Simulation summary

In experiments on Zr2Ag (I4/mmm), the volume is 21.08 Å³/atom (diffraction). At the DFT-PBE level, Zr2Ag in Fmmm shows a volume of 21.4 Å³/atom.